{"compound": "CuBSSe", "space_group": "I2₁2₁2₁", "method": "HSE06", "calculated minimum direct band gap [eV]": 2.583}
{"compound": "LaSc₅O₉", "space_group": "Cm", "system": "-2.4% [010] uniaxial strain", "method": "HSE06", "calculated minimum direct band gap [eV]": 4.860}
{"compound": "Pt₃CdO₆", "space_group": "Cmmm", "system": "fixed Pt₃ZnO₆ cell", "method": "HSE06", "calculated minimum direct band gap [eV]": 1.347}
{"compound": "InAl3P2As2", "space_group": "R3m", "system": "+2% biaxial strain in the (0001) plane, other dimensions held", "method": "r²SCAN", "calculated minimum direct band gap [eV]": 1.952}
{"compound": "NaIrS₂", "space_group": "P6₃/mmc", "method": "HSE06", "calculated minimum direct band gap [eV]": 2.083}
{"compound": "SrHgAsH", "space_group": "P3m1", "method": "QSGW", "calculated minimum direct band gap [eV]": 1.160}
{"compound": "In5As3Sb2", "space_group": "Imm2", "method": "HISS+SOC", "calculated minimum direct band gap [eV]": 0.152, "measured": "InAs0.6Sb0.4 (random alloy without CuPt ordering, F-43m): band gap 0.12 eV (film, 13 K, photoluminescence)"}
{"compound": "Rb₂ZrCl₂Br₄", "space_group": "C2/m", "system": "+2% [010] uniaxial strain", "method": "DD-RSH-CAM", "calculated minimum direct band gap [eV]": 5.759}
{"compound": "CdGa4Sb4Te", "space_group": "R3m", "method": "HSE06", "calculated minimum direct band gap [eV]": 0.675, "measured": "CdGa4Sb4Te (alloy, F-43m): band gap 0.8 eV (300 K, handbook value)"}
{"compound": "SrLaSbS", "space_group": "R3m", "method": "HSE06", "calculated minimum direct band gap [eV]": 1.159}
{"compound": "CsVBr₆", "space_group": "C2/m", "system": "fixed CsVCl₆ cell", "method": "HSE06", "remark": "doubtful", "calculated minimum direct band gap [eV]": 1.200}
{"compound": "Ga4P2AsSb", "space_group": "I-4", "method": "r²SCAN", "calculated minimum direct band gap [eV]": 1.109}
{"compound": "Li₃MoO₃F₃", "space_group": "R3", "system": "under an applied pressure of 1.5 GPa", "method": "r²SCAN", "calculated minimum direct band gap [eV]": 4.614}
{"compound": "Mg₂NF", "space_group": "R-3m", "method": "GGA-PBEsol", "calculated minimum direct band gap [eV]": 0.674}
{"compound": "Cd₂SnSSe₂", "space_group": "P3m1", "method": "r²SCAN", "calculated minimum direct band gap [eV]": 1.448}
{"compound": "MgCu₂GeTe₄", "space_group": "I-42m", "system": "(001)-plane biaxial strain: +4.5%, cell clamped out of plane", "method": "TASK", "calculated minimum direct band gap [eV]": 0.456}
{"compound": "CoGaS", "space_group": "Pmn21", "method": "HSE06", "remark": "doubtful", "calculated minimum direct band gap [eV]": 0.488}
{"compound": "Rb₂AuCuSe₂", "space_group": "C2/m", "system": "-1% [001] uniaxial strain", "method": "HISS", "calculated minimum direct band gap [eV]": 2.641}
{"compound": "NaGaGeSeS₃", "space_group": "P1", "method": "HSE06", "calculated minimum direct band gap [eV]": 3.639}
{"compound": "CdAlSiN₃", "space_group": "P2₁", "system": "-3% isotropic strain within the (100) plane", "method": "HSEsol", "calculated minimum direct band gap [eV]": 4.366, "strain energy [meV/atom]": 24.78, "mean biaxial stress (tension positive) [GPa]": -11.93}
{"compound": "dimagnesium silicate", "space_group": "Cmc2₁", "method": "GGA-PBEsol", "calculated minimum direct band gap [eV]": 4.712, "measured": "Mg2SiO4 (forsterite, olivine, Pnma): band gap 8.8 eV (approximate)"}
{"compound": "ScAsO4", "space_group": "I41/a", "method": "HSE06", "calculated minimum direct band gap [eV]": 5.899}
{"compound": "calcium metavanadate", "space_group": "C2/m", "method": "TASK", "calculated minimum direct band gap [eV]": 3.594}
{"compound": "Ca3MgPAsI2", "space_group": "Pm", "method": "HSE06", "calculated minimum direct band gap [eV]": 2.239}
{"compound": "RbCsGaF₅", "space_group": "Pmmm", "method": "DD-RSH-CAM", "calculated minimum direct band gap [eV]": 12.53}
{"compound": "sphalerite zinc monoselenide", "method": "HSE06", "calculated minimum direct band gap [eV]": 2.366, "measured": "band gap 2.6 eV (cubic)"}
{"compound": "rutile germanium oxide", "space_group": "P4₂/mnm", "method": "Hartree-Fock", "calculated minimum direct band gap [eV]": 13.54, "measured": "optical gap 5.35 eV (rutile, direct-allowed transition)"}
{"compound": "cadmium monoxide", "space_group": "P3m1", "method": "HSE06", "calculated minimum direct band gap [eV]": 0.831, "measured": "CdO (Fm-3m): smallest direct gap 2.22 eV (polycrystal, optical, degenerate n-type, annealed at 800 C, Burstein shifted, photocurrent spectroscopy)"}
{"compound": "Hf₂ZrTiO₈", "space_group": "Imm2", "method": "GGA-PBEsol", "calculated minimum direct band gap [eV]": 2.663}
{"compound": "Rb₄HCl₂Br", "space_group": "P2/m", "method": "B1WC", "calculated minimum direct band gap [eV]": 4.840}
{"compound": "CsCdTlF₄", "space_group": "I4mm", "system": "fixed CsMgTlF₄ cell", "method": "GW (G₀W₀@PBEsol)", "calculated minimum direct band gap [eV]": 6.109}
{"compound": "BeZn₃S₃Te", "space_group": "P3m1", "method": "r2SCAN0", "calculated minimum direct band gap [eV]": 2.333}